Cd3GaS4Cl (I-4) was studied in G₀W₀@r2SCAN, where its calculated band gap by G0W0 equals 2.83 eV.
Within r2SCAN+rVV10, LiSr3AlSb2Se2 (P21/c) is found to have a density of 4.45 g/cm³, an energy above competing phases of -3 meV/atom and a cohesive energy of 3.97 eV/atom.
GdHf16V(CN2)9N18 (P3m1) was studied in r2SCAN meta-GGA, where its bulk modulus equals 168 GPa.
SnNbO4 (Cmmm) was studied in r2SCAN+rVV10, where its volume equals 12 Å³/atom.
SbAsOSeS (P21/c) was studied in r2SCAN+D4, where its magnetic moment equals 0.0 μB/atom.
Ba3CaMgSi2N6 (Cc) was studied in r2SCAN meta-GGA, where its bulk modulus equals 78 GPa.
A neutral O vacancy in Zn3W2TeO12 (P2/c) was studied in HSE06 hybrid DFT, where its change of the net moment by a vacancy equals 0.00 μB.
InAl2Sb3 (Cc) was studied in HSE06 hybrid DFT, where its calculated least direct gap equals 1.62 eV and its calculated band gap with spin-orbit coupling equals 1.39 eV.
Within r2SCAN meta-GGA, NiPd4Cu (P-3m1) is found to have a formation energy of 0.0 eV/atom.
Within r2SCAN meta-GGA, the (101) surface plane of ordered Hf0.5Ti0.5Pd (I4/mmm) is found to have a work function of 3.5 eV.
Hf11Nb5N16 (P-6m2) was studied in r2SCAN meta-GGA, where its magnetic moment equals 0.0 μB/atom.
TiSi2N4 (P-3m1) was studied in r2SCAN+rVV10, where its bulk modulus equals 129 GPa.
Within r2SCAN meta-GGA, magnesium orthostannate (R3m) (treated as non-magnetic) is found to have a formation energy of -2.4 eV/atom.
Within HSE06 hybrid DFT, boron phosphide (R3m) is found to have a calculated least direct gap of 3.84 eV and a density of 3.00 g/cm³. In experiments on BP (F-43m), the smallest direct gap is 4.25 eV (film, photo- and electroreflectance). In experiments on BP (cubic, F-43m), the density is 2.9 g/cm³ (298 K).
Ti27S52 (C2) was studied in r2SCAN+rVV10 (remark: the magnetic order is undecided), where its largest atomic moment equals 0.32 μB, its magnetisation equals 0.01 T, its size of the spin polarisation at Fermi level equals 7 % and its lead of parallel spins over the best other order equals 3 meV per magnetic atom.
Cu2NiHfTe8 (P-3m1) was studied in r2SCAN+rVV10, where its density equals 7.63 g/cm³, its energy above competing phases equals 79 meV/atom, its cohesive energy equals 3.58 eV/atom and its states at Fermi level equals 0.70 per eV per atom.
Ni7Ga2O10 (P1) was studied in r2SCAN+U, where its formation energy equals -1.4 eV/atom.
Within r2SCAN+DMFT at 600 K, paramagnetic, V2SiS4 (Pnma) (double counting: following, kelvin: 600) is found to have a paramagnet's gap by DMFT of 1.8 eV, a paramagnet's largest lasting local moment along one axis by DMFT of 2.92 μB and a largest instantaneous local moment along one axis by DMFT of 3.06 μB.
aluminum monotelluride (C2/m) was studied in DD-RSH-CAM with spin-orbit coupling, where its calculated band gap equals 1.8 eV.
Within r2SCAN+rVV10, the (0001) surface plane of FeZr6Br12 (R-3) is found to have a work function of 3.6 eV.
Within r2SCAN+U, the (120) surface plane of Ca7YCr7SiO32 (I222) (on: anion) is found to have an adsorption energy of H on an anion of -2.88 eV.
The (10-12) surface plane of Ho3CuGeS7 (P63) was studied in r2SCAN meta-GGA, where its surface energy equals 0.8 J/m2.
NaCuHgHfO4 (P2/c) was studied in r2SCAN meta-GGA, where its shear modulus equals 28 GPa and its Young's modulus equals 74 GPa.
Cs2ZnInBi2 (P3m1) was studied in r2SCAN+rVV10, where its shear modulus equals 14 GPa and its Young's modulus equals 34 GPa.